Heusler GaMnCo2 [Fm-3m, #225], +1.5% uniaxial strain along [110] by PW91 → density of electronic states g(E) within roughly 0.2 eV on either side of the Fermi level 0.592 states/eV per atom, mean Fermi speed 1.940 10⁵ m/s, spin polarization near the Fermi level 68.17 %, highest spin moment of any atom 2.710 μ_B; vs expt.: unstrained GaMnCo2 (L21, Fm-3m): ordered moment = 3 μB (for Mn)
rock salt hafnium carbide [Fm-3m, #225] by r²SCAN → density of electronic states g(E) within roughly 0.2 eV on either side of the Fermi level 0.120 states/eV per atom
trigonal Zr3CN2 [P-3m1, #164], +1.5% biaxial strain in the (11-20) plane by r²SCAN → density of electronic states g(E) within roughly 0.2 eV on either side of the Fermi level 0.300 states/eV per atom
cubic AuNi4Er [F-43m, #216] by PBE → density of electronic states g(E) within roughly 0.2 eV on either side of the Fermi level 2.538 states/eV per atom, spin polarization near the Fermi level -78.70 %, highest spin moment of any atom 2.657 μ_B
NbWS2Se2, sheet, -1% uniaxial strain along a shortest lattice vector by PBE → density of electronic states g(E) within roughly 0.2 eV on either side of the Fermi level 0.512 states/eV per atom
orthorhombic Nb2AlLiO6 [Pmm2, #25], at 8 GPa by LDA → density of electronic states g(E) within roughly 0.2 eV on either side of the Fermi level 0.368 states/eV per atom
L12 LuAl3 [Pm-3m] by PBE → density of electronic states g(E) within roughly 0.2 eV on either side of the Fermi level 0.351 states/eV per atom
WMoN2 [P3m1], +2.25% uniaxial strain along [0001], other dimensions held by PBEsol → density of electronic states g(E) within roughly 0.2 eV on either side of the Fermi level 0.678 states/eV per atom, strain energy Es 11.84 meV per atom, applied uniaxial stress (σ > 0 for tension) 14.28 GPa
MoTaSe4, sheet, +3% uniaxial strain in its plane, at right angles to a shortest lattice vector, other dimensions held by PBE → density of electronic states g(E) within roughly 0.2 eV on either side of the Fermi level 0.538 states/eV per atom, strain energy Es 9.098 meV per atom, σ2D (uniaxial, tensile positive) 2.784 N/m
trigonal Ge2SbGaTe5 [P3m1, #156], -1.5% biaxial strain in the (0001) plane by WC → density of electronic states g(E) within roughly 0.2 eV on either side of the Fermi level 0.320 states/eV per atom
cubic InBTeF4 [F-43m, #216], on the lattice of InBSeF4 by LDA (remark: doubtful) → density of electronic states g(E) within roughly 0.2 eV on either side of the Fermi level 0.060 states/eV per atom
orthorhombic PdCo [Cmmm, #65] by PBEsol → density of electronic states g(E) within roughly 0.2 eV on either side of the Fermi level 0.996 states/eV per atom, spin polarization near the Fermi level -72.36 %, highest spin moment of any atom 1.887 μ_B; vs expt.: Co0.5Pd0.5 (alloy, Fm-3m): ordered moment = 1.97 μB (for Co, magnetic diffuse neutron scattering)
rhombohedral Zr5C3Si2 [R-3m, #166], at 12 GPa by LDA (remark: doubtful: the average over energy may be far from the value at the Fermi level itself, and can even change the other way) → density of electronic states g(E) within roughly 0.2 eV on either side of the Fermi level 0.276 states/eV per atom
CuSe2 [Pnnm] by PBEsol → density of electronic states g(E) within roughly 0.2 eV on either side of the Fermi level 0.483 states/eV per atom
PtSi [P63mc] by PBE (remark: doubtful) → density of electronic states g(E) within roughly 0.2 eV on either side of the Fermi level 0.321 states/eV per atom, mean Fermi speed 9.443 10⁵ m/s
rhombohedral NbTaCN [R3m, #160], +2.25% shear strain between [1-100] and [0001] by PBE → density of electronic states g(E) within roughly 0.2 eV on either side of the Fermi level 0.293 states/eV per atom, mean Fermi speed 7.626 10⁵ m/s, strain energy Es 3.067 meV per atom, stress in shear 3.945 GPa
orthorhombic MnSrOTe [Cmcm, #63] by PBEsol → density of electronic states g(E) within roughly 0.2 eV on either side of the Fermi level 0.325 states/eV per atom, spin polarization near the Fermi level -21.29 %, highest spin moment of any atom 3.012 μ_B
orthorhombic GaIn3 [Cmmm, #65] by PBEsol → density of electronic states g(E) within roughly 0.2 eV on either side of the Fermi level 0.436 states/eV per atom
orthorhombic Ti7Hf2 [Amm2, #38], +3% uniaxial strain along [100] by LDA → density of electronic states g(E) within roughly 0.2 eV on either side of the Fermi level 0.965 states/eV per atom, strain energy Es 9.415 meV per atom, applied uniaxial stress (σ > 0 for tension) 6.379 GPa
orthorhombic TiSi (titanium monosilicide) [Cmmm, #65], -0.8% uniaxial strain along [001] by LDA (VWN) → density of electronic states g(E) within roughly 0.2 eV on either side of the Fermi level 0.573 states/eV per atom
WSnS4 [P3m1] by r2SCAN+rVV10+SOC → density of electronic states g(E) within roughly 0.2 eV on either side of the Fermi level 0.240 states/eV per atom
ZrTi3Si4 [Pm] by LDA → density of electronic states g(E) within roughly 0.2 eV on either side of the Fermi level 0.298 states/eV per atom
tetragonal Bi2PbZn [P4/mmm, #123] by LAK → density of electronic states g(E) within roughly 0.2 eV on either side of the Fermi level 0.467 states/eV per atom, mean Fermi speed 10.21 10⁵ m/s
orthorhombic CoRuMo2Si2 [Pmmm, #47], -1.2% biaxial strain in the (001) plane by BLYP → density of electronic states g(E) within roughly 0.2 eV on either side of the Fermi level 0.670 states/eV per atom